First-principles data

The (11-20) surface of CaHgBr2 (R-3m) (10.4 Å film) was studied in rev-vdW-DF2 (remark: doubtful: the result may owe much to the strain of another method's geometry), where its IP equals 5.10 eV.
monoclinic Zn2HgMgSe4 (No. 8) was studied in HSE06, where its atomic volume equals 25.5 A^3/atom.
monoclinic Au3K2CsC6 (No. 12) was studied in GAM, where its ΔE_f equals 0.16 eV/atom.
Br incorporated on the S sublattice (next to 3 Cu and 1 Si) in orthorhombic Cu2SiS3 (No. 36) (1 out of 18) was studied in r²SCAN+D4, where its total spin moment per cell equals 1 μ_B and its largest atomic spin magnetic moment equals 0.202 μ_B.
hexagonal CoTi3Hf3Sb2 (No. 189) was studied in optB88-vdW, where its atomic volume equals 19.3 A^3/atom.
hexagonal Al3IrNb2 (No. 194) was studied in r²SCAN, where its atomic volume equals 15.4 A^3/atom.
Pb incorporated on the In sublattice (site 2 of 2) in rhombohedral AlGaIn4N6 (No. 146) (1 out of 8) was studied in r²SCAN, where its total spin moment per cell equals 0.908 μ_B and its largest atomic spin magnetic moment equals 0.200 μ_B.
Within r²SCAN+rVV10, Co incorporated on the Ga sublattice in orthorhombic GaMg2SbN4 (No. 31) (1 out of 4) is found to have a computed largest E_g near the Fermi energy of 1.010 eV and a computed HOMO-LUMO energy gap ΔE_HL of 1.010 eV.
monoclinic FeMgLiO3 (No. 5) was studied in vdW-DF-cx, where its largest atomic spin magnetic moment equals 3.857 μ_B.
cubic BiInRb2I6 (No. 225) was studied in mBJ, where its conduction-band effective mass equals 0.13 mₑ.
Within PBEsol, a neutral Cd-on-Pb antisite in PbCdSnS3 (P3m1) (24-atom cell, from the pure elements) is found to have a defect formation energy of 0.14 eV.
Within LDA, W incorporated on the Cu sublattice in L12 Cu3Au (No. 221) (1 out of 24) is found to have a D(E) averaged from about 0.4 eV below to about 0.4 eV above E_F of 0.403 states/eV per atom.
Within HISS, Cr incorporated on the Mn sublattice in rhombohedral Mn3Ag4Te8 (No. 166) (1 out of 6) is found to have a total spin moment per cell of 20.91 μ_B and a largest atomic spin magnetic moment of 4.460 μ_B.
Au incorporated on the Pd sublattice (4-fold site) in orthorhombic Al4AgPd3Y2 (No. 21) (1 out of 9) was studied in r²SCAN+SOC (remark: doubtful: it includes the strain energy of another functional's geometry), where its ΔE_sub equals 0.19 eV.
The (010) facet of orthorhombic Mo3V (No. 71) (8.7 Å thick film) was studied in r²SCAN (remark: doubtful), where its D(E) averaged from about 0.2 eV below to about 0.2 eV above E_F equals 0.737 states/eV per atom.
The (100) surface of Y4CoAg (C2/c) (12.2 Å film) was studied in vdW-DF-cx, where its work function φ equals 2.93 eV.
The (010) surface of SrPt2In2 (C2/m) (8.8 Å film) was studied in r²SCAN, where its D(E) averaged from about 0.2 eV below to about 0.2 eV above E_F equals 0.513 states/eV per atom.
The (110) facet of monoclinic PtTa5 (No. 12) (6.3 Å thick film) was studied in r²SCAN+SOC, where its work function φ equals 3.90 eV.
Within r²SCAN, Ti2GaC (R3m) is found to have a D(E) averaged from about 0.2 eV below to about 0.2 eV above E_F of 0.293 states/eV per atom and a mean magnitude of the group velocity on the Fermi surface of 4.813 10⁵ m/s.
Hf incorporated on the Mo sublattice (next to 4 Mo and 4 Nb) in orthorhombic Mo3Nb2Ta (No. 65) (1 out of 12) was studied in BEEF-vdW, where its D(E) averaged from about 0.4 eV below to about 0.4 eV above E_F equals 0.871 states/eV per atom.
As substituting for Ti in TiSi2 (P3212) (1 in 9) was studied in PBEsol, where its ΔE_sub equals 3.87 eV.
cubic RbCdF3 (Pm-3m) was studied in PBEsol, where its cell length a equals 4.422 Å, its density equals 4.895 g/cm³, its nearest-neighbor distance averaged over all atoms equals 2.394 Å and its average distance between Rb and its 12 nearest neighbours equals 3.127 Å. Experiment gives RbCdF3 (Pm-3m) a = 4.398 Å and a density of 4.971 g/cm³ (perovskite (cubic), 298 K, X-ray).
Within AM05, Ca incorporated on the Nb sublattice in 211 MAX phase AlNb2C (6.25% Ca substitution) is found to have a D(E) averaged from about 0.4 eV below to about 0.4 eV above E_F of 0.365 states/eV per atom.
The (100) surface of Ca4GeS5 (I4) (8.9 Å film) was studied in r²SCAN, where its nearest-neighbor distance averaged over all atoms equals 2.618 Å, its vertical distance between the film's topmost and bottommost nuclei equals 8.040 Å and its shortest nearest-neighbor distance equals 2.338 Å.